Compound & Space group & System & observed & Functional & Bulk modulus [GPa] \\
\hline
B₃NP₂ & Imm2, No. 44 & - & - & PBEsol & 207 \\
Ge₃C & P4̄m2, No. 115 & - & - & PBE & 92 \\
BaMg₂Sb₂ (barium magnesium antimonide) & P3̄m1, No. 164 & in the unit cell of BaMg₂Bi₂ & - & PBEsol & 32 \\
AgInTe₂ (silver indium telluride) & I4̄2d, No. 122 & - & bulk modulus 29.6 GPa (chalcopyrite) & PBEsol & 44 \\
B3 BeS & - & ε_[110] = -0.5%, uniaxial & unstrained BeS (F-43m): bulk modulus 105 GPa & PBEsol & 99 \\
ordered Ta₀.₅Nb₀.₅ & Pm3̄m, No. 221 & - & - & r²SCAN & 189 \\
HfPtSi (hafnium platinum silicide) & F4̄3m, No. 216 & - & - & PBEsol & 177 \\
Li-Cu compound LiCu & P4/mmm, No. 123 & - & - & PBEsol & 61 \\
NbZr₂CN₂ & I4mm, No. 107 & - & - & SevenNet-l3i5 (machine-learned potential) & 256 \\
B2 RuAl & Pm-3m & at 12 GPa & RuAl (Pm-3m) at ambient pressure: bulk modulus 208 GPa (polycrystal, experimental column of Table 8) & PBEsol & 272 \\
AlB2-type TaB₂ & - & - & bulk modulus 336.3 GPa (AlB2-type hexagonal, powder, equation of state from high-pressure X-ray diffraction) & PBEsol & 320 \\
hcp Lu & - & at 1 GPa & Lu (P63/mmc) at ambient pressure: bulk modulus 47.4 GPa (298 K) & PBEsol & 54 \\
Y-Ag-Ir compound Y₃Ag₂Ir & P3̄m1, No. 164 & - & - & PBEsol & 96 \\
SnSi5 & I-4m2 & - & - & GFN1-xTB (tight binding) & 81 \\
γ-CuBr & - & - & bulk modulus 38.7 GPa & PBEsol & 55 \\
rock-salt TlCl & Fm3̄m, No. 225 & - & TlCl (Pm-3m): bulk modulus 24 GPa (adiabatic) & PBEsol & 23 \\
wurtzite AlN & P6₃mc, No. 186 & -0.5% equibiaxial strain in (0001) & unstrained AlN (P63mc): bulk modulus 201 GPa (ceramic, hot pressed, 1% porosity) & PBEsol & 208 \\
L12 Ir₃Zr & - & - & - & PET-OMat-S (machine-learned potential) & 261 \\
TaVN₂ (tantalum vanadium nitride) & P6̄m2, No. 187 & - & - & PBEsol & 351 \\
B₄As₃N & P4̄3m, No. 215 & - & - & PBEsol & 169 \\
Ti-W-Al compound TiWAl₆ & Cmmm, No. 65 & - & - & PBEsol & 135 \\
ordered CuBr₀.₂₅Cl₀.₇₅ & P4̄3m, No. 215 & - & - & PBE & 47 \\
B32 ZnLi & - & - & - & PET-OMAD-S (machine-learned potential) & 47 \\
rock-salt CaO & - & - & bulk modulus 111 GPa (halite, static compression) & PBEsol & 116 \\